DFT results

Crystal & Space group & Case & Method & Remark & Result & experimental value \\
\hline
Nb$_2$CAs MAX phase & - & - & LDA+SOC & - & D(E) averaged from about 0.2 eV below to about 0.2 eV above E$_F$ 0.357 states/eV per atom & - \\
Ga$_2$InScS$_6$ & P$\bar{3}$m1, #164 & - & DFT (PBE) & - & CBM effective mass 0.18 m_0 & - \\
PdNb2Te6 & - & sheet & r2SCAN meta-GGA & - & work function φ 4.84 eV & - \\
scandium pyrosilicate & P2$_1$/m, #11 & - & r2SCAN+D3(BJ) & - & volume per atom 11.1 Å³ per atom & Sc2Si2O7 (C2/m): volume = 11.47 Å³/atom (diffraction) \\
HfCdZnGeO$_6$ & R3, #146 & (0001) biaxial strain, ε = +1.5% & HSE06 hybrid DFT & - & computed lowest direct bandgap 3.871 eV & - \\
zinc blende mercury(II) selenide & - & (111) biaxial strain, ε = -2.4% & DFT (PBE) & - & volume per atom 29.8 Å³ per atom & unstrained HgSe (F-43m): volume = 28.15 Å³/atom (diffraction) \\
AlFeMnSb & P2$_1$, #4 & +1.5% [001] uniaxial strain & DFT (PBE) & - & volume per atom 14.9 Å³ per atom & - \\
ordered Ga$_{0.75}$Al$_{0.25}$N & P3m1, #156 & (0001) biaxial strain, ε = +0.5% & DFT (PBEsol) & - & computed band-gap energy 2.55 eV & Ga0.75Al0.25N (alloy): optical gap = 4.2 eV (film, nanostructure, 10 K, approximate absorption edge, waveguide layer in GaN quantum dot heterostructure, photoluminescence excitation) \\
Zn2SSe & P3m1 & +0.75% biaxial strain in the (0001) plane & DFT (PBEsol) & - & CBM effective mass 0.14 m_0 & - \\
SnSSe & - & nanosheet & DFT (PBEsol) & - & unit-cell edge length a 3.720 Å; mean NN distance 2.623 Å; distance between the outermost atomic planes 3.061 Å & - \\
cubic lanthanum cobaltate & - & - & PET-OMat-S (machine-learned potential) & - & volume per atom 11.3 Å³ per atom & volume = 11.15 Å³/atom (diffraction) \\
Cd$_2$PI & R$\bar{3}$m, #166 & - & MACE-MPA-0 (machine-learned potential) & - & ΔH$_f$ -0.22 eV per atom & - \\
SnAg & P6$_3$/mmc, #194 & - & r2SCAN meta-GGA & doubtful & c-axis lattice parameter 5.566 Å & - \\
WCuBa$_2$O$_6$ & I4/mmm, #139 & - & DFT (PBEsol) & doubtful & magnetic moment per atom 0.10 μB/atom & - \\
calcium ruthenium trioxide & Cmcm, #63 & - & SevenNet-0 (machine-learned potential) & - & lowest Γ-point phonon frequency excluding acoustic modes (imaginary reported as negative) 93.90 cm⁻¹ & - \\
CrZnCuF$_6$ & P$\bar{3}$1c, #163 & - & PBE+U & - & maximum local spin moment 3.000 Bohr magnetons & - \\
wurtzite cadmium(II) selenide & - & +3% [11$\bar{2}$0] uniaxial strain & DFT-LDA & - & lowest Γ-point phonon frequency excluding acoustic modes (imaginary reported as negative) 31.43 cm⁻¹ & - \\
Al$_6$Zr$_3$Hf$_3$C$_{10}$ & P3m1, #156 & (11$\bar{2}$0) biaxial strain, ε = +1.5% & r2SCAN meta-GGA & - & volume per atom 12.3 Å³ per atom & - \\
Ni$_8$CoFe$_3$ & Pmmm, #47 & - & MACE-MPA-0 (machine-learned potential) & - & volume per atom 11.2 Å³ per atom & - \\
AlCu$_2$Ti & P4mm, #99 & - & PET-OMat-S (machine-learned potential) & without LO-TO splitting & ω$_{max}$(Γ) 296 cm⁻¹ & - \\
Cr$_2$Ta$_5$WN$_8$ & Cm, #8 & lattice fixed to that of WMo$_5$Cr$_2$N$_8$ & DFT (PBEsol) & - & D(E) averaged from about 0.4 eV below to about 0.4 eV above E$_F$ 0.414 states/eV per atom; degree of spin polarisation around E$_F$ -1.88 %; maximum local spin moment 0.332 Bohr magnetons & - \\
rhombohedral elemental antimony & R$\bar{3}$m, #166 & P = 1.5 GPa & DFT (PBE) & - & lowest Γ-point phonon frequency excluding acoustic modes (imaginary reported as negative) 93.29 cm⁻¹ & - \\
GeSi11 & Cm & - & DFT (PBEsol) & doubtful: the gap is so narrow that the bands may be inverted & directionally averaged hole effective mass (harmonic mean) 0.248 m_0 & - \\
HgPbSeTe & P3m1, #156 & - & r2SCAN meta-GGA & doubtful: it includes the strain energy of another functional's geometry & ΔH$_f$ -0.26 eV per atom & - \\